DFT results

| Crystal | Symmetry | Case | Method | Remark | Result | measured |
|---|---|---|---|---|---|---|
| orthorhombic MgW | Cmmm | -0.75% (001) biaxial strain | PBE | - | average DOS within approximately ±0.2 eV of the Fermi level 0.549 states/eV per atom; mean Fermi speed 5.251 10⁵ m/s; strain-induced change in total energy 2.372 meV atom⁻¹; mean in-plane stress σ∥ (positive = tensile) -2.997 GPa | - |
| Ga2AlPSb2 | P3m1 | +2.25% biaxial strain in the (0001) plane, other dimensions held | r2SCAN | - | average DOS within approximately ±0.2 eV of the Fermi level 0.037 states/eV per atom; strain-induced change in total energy 11.22 meV atom⁻¹; mean in-plane stress σ∥ (positive = tensile) 2.951 GPa | - |
| tetragonal GeGa2Te4 | I-4m2 | same cell size and shape as GeSc2Te4 | LDA | - | average DOS within approximately ±0.2 eV of the Fermi level 0.636 states/eV per atom | - |
| cubic HfRuSi | F-43m | - | PBE | - | average DOS within approximately ±0.2 eV of the Fermi level 1.293 states/eV per atom; mean Fermi speed 3.008 10⁵ m/s | - |
| MnP-type NiSi | Pnma | shear strain of +4.5% between the [010] and [100] directions | WC | - | average DOS within approximately ±0.2 eV of the Fermi level 0.256 states/eV per atom | - |
| monoclinic ZrPtAs2Cl2 | P2/m | at 3 GPa | r2SCAN+D3(BJ) | - | average DOS within approximately ±0.2 eV of the Fermi level 0.351 states/eV per atom | - |
| tetragonal Fe5Co3Mn2 | P4/mmm | - | r2SCAN | - | average DOS within approximately ±0.2 eV of the Fermi level 0.458 states/eV per atom; spin polarisation in the vicinity of the Fermi level 44.97 %; largest local magnetic moment (spin contribution) 2.897 μB | - |
| cubic NiPt | Pm-3m | - | LDA | - | average DOS within approximately ±0.2 eV of the Fermi level 1.740 states/eV per atom; mean Fermi speed 3.108 10⁵ m/s | - |
| orthorhombic YGe3 | Cmcm | -2% (001) biaxial strain | PBEsol | - | average DOS within approximately ±0.2 eV of the Fermi level 0.310 states/eV per atom; strain-induced change in total energy 7.335 meV atom⁻¹; mean in-plane stress σ∥ (positive = tensile) -3.061 GPa | - |
| cubic Hg3Sb2 | Pn-3m | - | LDA | doubtful | average DOS within approximately ±0.2 eV of the Fermi level 0.427 states/eV per atom | - |
| orthorhombic AuYH4 | Cmmm | at 4.5 GPa | optB88-vdW | doubtful: the k-mesh, or the interpolation on it, may be too coarse | average DOS within approximately ±0.2 eV of the Fermi level 0.086 states/eV per atom | - |
| hexagonal NaCu2 | P6/mmm | - | rSCAN | - | average DOS within approximately ±0.2 eV of the Fermi level 0.267 states/eV per atom | - |
| rhombohedral NiCuAl5 | R3m | - | AM05 | - | average DOS within approximately ±0.2 eV of the Fermi level 0.362 states/eV per atom | - |
| hexagonal Ag3Li3Ga2 | P-6m2 | same cell size and shape as Ag3Cu3Ga2 | PBEsol | - | average DOS within approximately ±0.2 eV of the Fermi level 0.322 states/eV per atom | - |
| cubic CuSe | Fm-3m | - | LDA | - | average DOS within approximately ±0.2 eV of the Fermi level 0.498 states/eV per atom; mean Fermi speed 8.538 10⁵ m/s | - |
| MoSbBr | P-6m2 | at 3 GPa | LDA | - | average DOS within approximately ±0.2 eV of the Fermi level 0.981 states/eV per atom | - |
| B2 CoTi | Pm-3m | - | r2SCAN | - | average DOS within approximately ±0.2 eV of the Fermi level 0.618 states/eV per atom; mean Fermi speed 4.099 10⁵ m/s; spin polarisation in the vicinity of the Fermi level 66.11 %; modulus of rigidity (Hill average) 88.25 GPa; Hill Young's modulus EH 223.7 GPa; elastic stiffness coefficient c11 276.0 GPa | shear modulus = 54 GPa, Young's modulus = 143 GPa, C11 = 203 GPa (rectangular parallelepiped resonance) |
| cubic K2PbClF6 | Fm-3m | at 2 GPa | rev-vdW-DF2 | - | average DOS within approximately ±0.2 eV of the Fermi level 0.818 states/eV per atom | - |
| SrSc2PbO6 | P4/mmm | at 3 GPa | PBEsol | - | average DOS within approximately ±0.2 eV of the Fermi level 0.967 states/eV per atom | - |
| Y2BiO2 | I4/mmm | +0.75% biaxial strain in the (001) plane | PBEsol | doubtful | average DOS within approximately ±0.2 eV of the Fermi level 0.120 states/eV per atom | - |
| monoclinic PtNi3SiGe3 | Pm | - | PBEsol | - | average DOS within approximately ±0.2 eV of the Fermi level 0.317 states/eV per atom | - |
| orthorhombic KScPb2O6 | Amm2 | - | PW91+U | doubtful | average DOS within approximately ±0.2 eV of the Fermi level 0.061 states/eV per atom | - |
| 1T-TaSe2 | P-3m1 | -2.25% biaxial strain in the (0001) plane | rev-vdW-DF2 | - | average DOS within approximately ±0.2 eV of the Fermi level 0.485 states/eV per atom; mean Fermi speed 5.748 10⁵ m/s; strain-induced change in total energy 10.53 meV atom⁻¹; mean in-plane stress σ∥ (positive = tensile) -3.555 GPa | - |
| orthorhombic HfNb3Si4 | Pmmm | at 8 GPa | PBEsol | - | average DOS within approximately ±0.2 eV of the Fermi level 0.475 states/eV per atom | - |